Calculated properties

We ran DFT-HSE06 on the (100) surface plane of Ta₃Pd in Cmmm (6.9-Å-thick slab) and found that its computed VBM–CBM gap is 0.0 eV.
When the (110) surface plane of VCo₄Al₅ in P4/mmm (7.9-Å-thick slab) is calculated with r²SCAN+rVV10, the computed VBM–CBM gap is 0.0 eV.
We ran optPBE-vdW on the (010) surface plane of Zr₅NbC₆ in C2/m (4.9-Å-thick slab) and found that its computed VBM–CBM gap is 0.0 eV.
We ran DFT-r2SCAN on Ti4C2O in C2/m and found that its computed VBM–CBM gap is 0.0 eV.
When Ga₄NPAs₂ in I-42m is calculated with DFT-PBEsol, the computed VBM–CBM gap is 0.2 eV.
When the (110) surface plane of ordered Hf₀.₂₅Ti₀.₇₅Si in Pmc2₁ (8.3-Å-thick slab) is calculated with optB88-vdW, the computed VBM–CBM gap is 0.0 eV.
When the (11-20) surface plane of mitrofanovite Pt₃Te₄ (8.0-Å-thick slab) is calculated with DFT-r2SCAN, the computed VBM–CBM gap is 0.0 eV. When bulk Pt3Te4 (trigonal layered mitrofanovite, R-3m) is measured, the band gap is 0 eV (metallic, no gap).
We ran DFT-HSE06 on Ta8W in I4/mmm and found that its computed VBM–CBM gap is 0.0 eV.